First-principles data

ordered Cd0.25Zn0.75O (Amm2), +3% (001) biaxial strain by PBE => lattice parameter a 3.447 Å, unit-cell edge length b 6.950 Å, lattice parameter c 9.096 Å, ρ 5.677 g/cm^3, mean nearest-neighbour distance 2.034 Å, minimum distance from Zn to its nearest neighbors 1.986 Å
ordered FeSn0.5Si0.5 (P-6m2), at 6 GPa by PBEsol => lattice parameter a 5.054 Å, lattice parameter c 7.678 Å, ρ 7.580 g/cm^3, mean nearest-neighbour distance 2.384 Å, minimum distance from Fe to its nearest neighbors 2.318 Å, longest Fe bond length in the first coordination shell 2.587 Å
ordered In0.5Ga0.5P (P3m1), under uniaxial strain of +2% in the [0001] direction by PBEsol => lattice parameter a 3.968 Å, lattice parameter c 6.721 Å, ρ 4.466 g/cm^3, mean nearest-neighbour distance 2.419 Å, minimum distance from In to its nearest neighbors 2.499 Å, longest In bond length in the first coordination shell 2.571 Å
InGaSe2 (P63mc) by PBE+D3(BJ) => lattice parameter a 3.892 Å, lattice parameter c 16.41 Å, ρ 5.283 g/cm^3, mean nearest-neighbour distance 2.570 Å
ZrTiSi2 (Pmn21), -4.5% uniaxial strain along [010] by r²SCAN => lattice parameter a 3.781 Å, unit-cell edge length b 6.451 Å, lattice parameter c 5.213 Å, ρ 5.100 g/cm^3, mean nearest-neighbour distance 2.536 Å, minimum distance from Ti to its nearest neighbors 2.564 Å
wurtzite aluminium nitride, under uniaxial strain of +0.5% in the [0001] direction by PBEsol => lattice parameter a 3.110 Å, lattice parameter c 5.009 Å, ρ 3.244 g/cm^3, mean nearest-neighbour distance 1.892 Å, minimum distance from Al to its nearest neighbors 1.892 Å, longest Al bond length in the first coordination shell 1.907 Å; vs observed: unstrained AlN (wurtzite, P63mc): a = 3.111, c = 4.979 Å, density = 3.3 g/cm³ (298 K)
Zr2Ti2Hf3Si5 (C2), at 4.5 GPa by r²SCAN => lattice parameter a 9.445 Å, unit-cell edge length b 8.423 Å, lattice parameter c 5.140 Å, ρ 7.749 g/cm^3, mean nearest-neighbour distance 2.695 Å, minimum distance from Si to its nearest neighbors 2.631 Å
Sc2S3 (scandium sesquisulfide) (C2/m), under uniaxial strain of +1% in the [010] direction by PBE => lattice parameter a 6.397 Å, unit-cell edge length b 11.20 Å, lattice parameter c 6.374 Å, ρ 2.874 g/cm^3, mean nearest-neighbour distance 2.562 Å, minimum distance from S to its nearest neighbors 2.555 Å; vs observed: unstrained Sc2S3 (Fddd): density = 2.91 g/cm³
ordered Ga0.125Al0.875As (C2/m), under uniaxial strain of -0.75% in the [100] direction by PBEsol => lattice parameter a 11.81 Å, unit-cell edge length b 7.530 Å, lattice parameter c 6.521 Å, ρ 4.914 g/cm^3, mean nearest-neighbour distance 2.618 Å, minimum distance from Al to its nearest neighbors 2.609 Å
BaLiAgGeSe4 (I-4), under uniaxial strain of +1% in the [001] direction by PBEsol => lattice parameter a 6.982 Å, lattice parameter c 8.355 Å, ρ 5.223 g/cm^3, mean nearest-neighbour distance 2.548 Å, minimum distance from Se to its nearest neighbors 2.365 Å, longest Se bond length in the first coordination shell 2.663 Å
NbWC (P3m1), +1% uniaxial strain along [11-20] by PBEsol => lattice parameter a 3.082 Å, lattice parameter c 4.741 Å, ρ 12.22 g/cm^3, mean nearest-neighbour distance 2.129 Å, minimum distance from Nb to its nearest neighbors 2.164 Å, longest Nb bond length in the first coordination shell 2.173 Å
SrC2N2S2 (C2/c), -2.4% uniaxial strain along [010] by PBEsol => lattice parameter a 10.07 Å, unit-cell edge length b 6.362 Å, lattice parameter c 8.063 Å, ρ 2.622 g/cm^3, mean nearest-neighbour distance 1.520 Å, minimum distance from C to its nearest neighbors 1.188 Å; vs observed: SrC2N2S2 (C2/c): a = 9.855, b = 6.629, c = 8.196 Å (diffraction, on the paper's own axes)